Computed values

Within PET-OMat-S+D3(BJ) (machine-learned potential), InGa3Te3Se (P3m1, trigonal) (+1.5% biaxial strain in the (0001) plane, other dimensions held) is found to have a strain energy per atom of 3.632 meV per atom and a ⟨σ_∥⟩ (tension positive) of 1.263 GPa.
Within r²SCAN, KAlGeO4 (I-4) is found to have a density of 2.992 g/cc, an average distance from each atom to its closest neighbor of 1.883 Å, an a-axis length of 5.419 Å, a lattice constant c of 7.662 Å and an average Ge-site bond length (4 nearest neighbors) of 1.740 Å.
Within rVV10, CuYTe2 (R3m) is found to have an atomic volume of 33.1 Å^3/atom.
tantalum(IV) telluride (P63/mmc, hexagonal) (on the lattice of VTe2) was studied in rVV10 (remark: without LO-TO splitting), where its highest optical phonon frequency at Γ equals 215 cm⁻¹.
Within PBEsol, SnSbAsO6 (P312) is found to have a lowest Γ-point phonon frequency excluding acoustic modes (imaginary reported as negative) of 73.62 cm⁻¹.
1T-VS2 (P-3m1) (-1.2% uniaxial strain along [11-20]) was studied in rVV10 (remark: without LO-TO splitting), where its highest optical phonon frequency at Γ equals 404 cm⁻¹. When unstrained VS2 (P-3m1) is measured, the highest zone-centre phonon is 390 cm⁻¹ (powder, 5 K, far-infrared absorption in a CsI pellet).
In3Ga2P4As (Imm2, orthorhombic) was studied in PBEsol, where its compression modulus equals 70 GPa.
Ba2SrCa3Mg6 (C2/m, monoclinic) was studied in PBEsol, where its DOS within ~0.4 eV of E_F equals 0.880 states/eV per atom, its Voigt–Reuss–Hill shear modulus equals 11.94 GPa, its polycrystalline Young's modulus (Hill) equals 30.15 GPa, its highest Gamma-point phonon wavenumber of the calculated cell equals 185.9 cm⁻¹, its energy relative to the composition-weighted average of BaCaMg2 and SrCaMg2 in their P4/mmm forms equals 0.797 meV per atom and its Poisson's ratio (Voigt–Reuss–Hill average) equals 0.263.
GdCuO2 (P63/mmc, hexagonal) (-1% biaxial strain in the (0001) plane) was studied in PBEsol, where its out-of-plane strain normal to (0001) equals 0.714 %.
LiZrIrSi (F-43m, cubic) was studied in MS2, where its ΔE_f equals -0.74 eV per atom.
Within OFR2, YIr2Ga2 (I4/mmm, tetragonal) is found to have an atomic volume of 17.4 Å^3/atom.
Within r²SCAN, CdHgSn2S2 (Pm, monoclinic) (remark: doubtful: it includes the strain energy of another functional's geometry) is found to have an energy relative to the composition-weighted average of HgSnS and CdSnS in their P21/m forms of 4.245 meV per atom.
CsAuCdSe2 (Cmme, orthorhombic) (-1.5% biaxial strain in the (001) plane) was studied in r²SCAN (remark: without LO-TO splitting), where its highest optical phonon frequency at Γ equals 228 cm⁻¹.
Within PET-OMat-S (machine-learned potential), Pd2CuAl (I4/mmm, tetragonal) is found to have a compression modulus of 158 GPa.
Within r²SCAN, NbNi5 (Cmmm, orthorhombic) (remark: without LO-TO splitting) is found to have a highest optical phonon frequency at Γ of 271 cm⁻¹.
Within r²SCAN+rVV10, InGa3Al2N6 (C222, orthorhombic) is found to have a computed lowest direct bandgap of 2.221 eV.
LiKPdH2 (I4mm, tetragonal) was studied in PBEsol (remark: without LO-TO splitting), where its highest optical phonon frequency at Γ equals 1825 cm⁻¹.
In2GaAlAs4 (Amm2, orthorhombic) was studied in r²SCAN, where its density equals 5.095 g/cc, its average distance from each atom to its closest neighbor equals 2.515 Å, its a-axis length equals 4.157 Å, its unit-cell edge length b equals 8.309 Å, its lattice constant c equals 11.81 Å and its average As-site bond length (4 nearest neighbors) equals 2.551 Å.
Within PET-OMat-S (machine-learned potential), Zr8Co2NiPd (P422, tetragonal) is found to have an atomic volume of 18.9 Å^3/atom.
GaAlN2 (R-3m) was studied in r²SCAN, where its atomic volume equals 8.8 Å^3/atom.
Within HSE06, AlZr3 (P-6m2, hexagonal) is found to have an atomic volume of 22.1 Å^3/atom. Experiment gives AlZr3 (Pm-3m) a volume of 21.18 Å³/atom (diffraction).
Zn3Sc2O6 (R3m, rhombohedral) was studied in r²SCAN (remark: without LO-TO splitting), where its highest optical phonon frequency at Γ equals 701 cm⁻¹.
Within rVV10, ZrTiMo2S8 (Cm) is found to have an atomic volume of 19.5 Å^3/atom.
Within MACE-MPA-0 (machine-learned potential), Ir2InGe (P4/mmm, tetragonal) is found to have a compression modulus of 215 GPa.